At the PBEsol level, the (110) facet of La6Co2N [No. 12] (7.5 Å thick layer) shows a density of states within about 0.2 eV of the Fermi level of 1.101 states/eV per atom.
Measurements on Mn2AlB2 (Cmmm) find a volume of 9.35 Å³/atom (diffraction). At the SevenNet-l3i5 (machine-learned potential) level, manganese aluminium boride MAB phase shows a volume of 9 Å³ per atom.
According to r2SCAN+rVV10, SrAu2ZnSn [No. 119] has a density of states within about 0.4 eV of the Fermi level of 0.427 states/eV per atom.
At the rev-vdW-DF2 level, NiTcBr6 [P-31m] (remark: doubtful: the run may have ended in a false, metastable or unconverged electronic or spin state) shows a theoretical gap between filled and empty levels of 0.000 eV.
In the lab, bulk RbAuCdS2 (orthorhombic) shows a band gap of 2.81 eV. According to HSE06, the (001) facet of RbAuCdS2 [No. 54] (3.5 Å thick layer) has a theoretical band gap of 2.6 eV.
At the PBEsol+D3 level, a (0001) film of Ag3Cu (about 9 Å thick, with Au for the outermost Ag) (remark: doubtful) shows a work function of 5.0 eV.
According to PBEsol, a neutral Co vacancy (V_Co) in Nb2Co3Cu [No. 166] (24-atom host supercell) has a density of states within about 0.4 eV of the Fermi level of 1.355 states/eV per atom, a spin polarisation near the Fermi level of -1.29 %, a net spin moment of the cell of 0.468 μB and a largest spin moment on one atom of 0.376 μB.
At the HSE06 level, the (010) facet of Ba3IrO6 [No. 12] (12.0 Å thick layer) (remark: not the ground state; doubtful: it includes the strain energy of another functional's geometry) shows a surface energy of 0.7 J/m².
At the r2SCAN+D3(BJ) level, a two-dimensional crystal of Bi2SSe2 [No. 160] (3L) shows a mean electron mass of 0.14 electron masses.
According to r2SCAN+rVV10, Pb substituting for Mo in Mo2C [P-31m] (1 in 18) has a substitution energy of 4.1 eV.
According to Hartree-Fock, Te-site Se (Se_Te) (site 1 of 2) in BaIn2Te4 [No. 66] (1/16 substitution) has a theoretical widest gap near the Fermi level of 7.251 eV and a theoretical gap between filled and empty levels of 7.251 eV.
According to SCAN, Nb4RuRhAl6 [No. 164] has a theoretical band gap of 0.0 eV.
According to PBEsol, the (100) facet of CsCu5Se3 [No. 51] (5.0 Å thick layer) has an electron affinity of 3.7 eV.
According to HSE06, La2PtNiZn4 [Amm2] has a theoretical band gap of 0.0 eV.
According to rVV10, a neutral Se vacancy (V_Se) in HfZr2S4Se2 [No. 164] (63-atom host supercell) (remark: doubtful: the moment doesn't fit the electron count, so bands are partly filled on this k-mesh) has a net spin moment of the cell of 0.665 μB and a largest spin moment on one atom of 0.066 μB.
At the HSE12 level, BaSrBi4S12 [C2/m] shows a mean electron mass of 0.24 electron masses.
At the HISS level, Mn substituting for Rh in TiRhPtZn [I-4m2] (12.5% Mn) shows a density of states within about 0.4 eV of the Fermi level of 0.272 states/eV per atom, a spin polarisation near the Fermi level of 0.99 %, a net spin moment of the cell of 2.748 μB and a largest spin moment on one atom of 4.243 μB.
At the PBEsol level, a neutral Hf-on-Ga antisite (next to 8 Ga and 4 Hf) in HfMoGa6 [P4/mmm] (32-atom cell, from the pure elements) shows a defect formation energy of 1.4 eV.
According to PBEsol, MnPdCo3Ni3 [Pm] has a density of states within about 0.4 eV of the Fermi level of 1.234 states/eV per atom, a spin polarisation near the Fermi level of -33.05 %, a largest spin moment on one atom of 2.859 μB and an energy of mixing from MnPdNi6 and MnPdCo6 in the P-6m2 structure of -3.452 meV/atom.
At the r2SCAN level, a neutral C vacancy (site 1 of 2) in Ti4C3O [Cmmm] (32-atom cell) shows a density of states within about 0.4 eV of the Fermi level of 0.341 states/eV per atom.
At the r2SCAN+rVV10 level, HfSnPtS6 [No. 149] shows an energy of formation of -0.9 eV per atom.
According to PBEsol, the (100) facet of Mn2CrCGe [No. 140] (7.8 Å thick layer) has a surface energy of 2.4 J/m².
According to PBEsol, Zn3CdSSe2Te [No. 46] has a volume of 24 Å³ per atom.
At the PBEsol level, Sr-site Na (Na_Sr) (15-fold site) in Sr3PtSn3 [No. 2] (1/12 substitution) shows a density of states within about 0.4 eV of the Fermi level of 0.451 states/eV per atom.